Calculations on CaMgZnAl in F4̄3m with PET-MAD-S 1.6 (machine-learned potential) yield a longitudinal wave velocity of the polycrystalline aggregate of 4.757 km/s, a shear sound speed (polycrystalline) of 2.581 km/s and a Debye characteristic temperature from elastic data of 309.9 K. Calculations on Y₂AlGaO₄S₂ in I4mm with PBEsol yield a longitudinal wave velocity of the polycrystalline aggregate of 6.691 km/s, a shear sound speed (polycrystalline) of 3.700 km/s and a Debye characteristic temperature from elastic data of 499.8 K. Calculations on AlPOTe₂Se in P1 with PBEsol yield a longitudinal wave velocity of the polycrystalline aggregate of 2.716 km/s, a shear sound speed (polycrystalline) of 1.570 km/s and a Debye characteristic temperature from elastic data of 174.6 K. Calculations on Ti₂W₂Co₂CuPt in Fmmm with HSE06 yield a longitudinal wave velocity of the polycrystalline aggregate of 5.292 km/s, a shear sound speed (polycrystalline) of 2.708 km/s and a Debye characteristic temperature from elastic data of 378.6 K. With PBEsol, we obtain for L12 TiNi₃ in Pm3̄m a longitudinal wave velocity of the polycrystalline aggregate of 6.567 km/s, a shear sound speed (polycrystalline) of 3.599 km/s and a Debye characteristic temperature from elastic data of 533.2 K. With PBEsol, we obtain for BaSr₅SSe₃Te₂ in Cm a longitudinal wave velocity of the polycrystalline aggregate of 3.996 km/s, a shear sound speed (polycrystalline) of 2.326 km/s and a Debye characteristic temperature from elastic data of 241.7 K. Calculations on Mg₂SiSe₄ in Fd3̄m with SevenNet-0 (machine-learned potential) yield a longitudinal wave velocity of the polycrystalline aggregate of 4.921 km/s, a shear sound speed (polycrystalline) of 2.419 km/s and a Debye characteristic temperature from elastic data of 284.7 K. With SOGGA, we obtain for VZr2 in P6/mmm a longitudinal wave velocity of the polycrystalline aggregate of 4.967 km/s, a shear sound speed (polycrystalline) of 2.524 km/s and a Debye characteristic temperature from elastic data of 317.1 K. With PBEsol, we obtain for galena (lead sulfide) in Fm3̄m a longitudinal wave velocity of the polycrystalline aggregate of 3.668 km/s, a shear sound speed (polycrystalline) of 2.064 km/s and a Debye characteristic temperature from elastic data of 231.7 K. When it is measured, the longitudinal speed of sound is 3.649 km/s (295 K, Voigt-Reuss-Hill average of measured elastic constants), the transverse speed of sound is 1910 m/s, or 1.91 km/s (NaCl type) and the Debye temperature is 227 K (200 K, calorimetric). Calculations on IrRh₇ in Fm3̄m with PET-OMat-S (machine-learned potential) yield a longitudinal wave velocity of the polycrystalline aggregate of 5.825 km/s, a shear sound speed (polycrystalline) of 3.349 km/s and a Debye characteristic temperature from elastic data of 458.4 K. With PBEsol, we obtain for InGa₃S₄Te₂ in P1 a longitudinal wave velocity of the polycrystalline aggregate of 3.301 km/s, a shear sound speed (polycrystalline) of 1.912 km/s and a Debye characteristic temperature from elastic data of 212.9 K. Calculations on ordered Cs₀.₅Rb₀.₅Te in Pmc2₁ with LDA (remark: doubtful: it relaxed to a cell whose proportions differ from the given one's by over 8%) yield a longitudinal wave velocity of the polycrystalline aggregate of 2.434 km/s, a shear sound speed (polycrystalline) of 1.221 km/s and a Debye characteristic temperature from elastic data of 121.4 K.